| Crystal | Space group | Case | Method | Remark | Result | measured |
|---|---|---|---|---|---|---|
| wurtzite InN | P63mc | at 4.5 GPa | AM05 | - | average volume per atom 15.1 Å³ per atom | InN (P63mc) at ambient pressure: volume = 15.39 Å³/atom (diffraction) |
| ordered Na0.25Li1.75Se | P-43m, no. 215 | - | WC | doubtful: it includes the strain energy of another functional's geometry | mixing energy relative to Li2Se and Na2Se in the Fm-3m structure 25.41 meV/atom | - |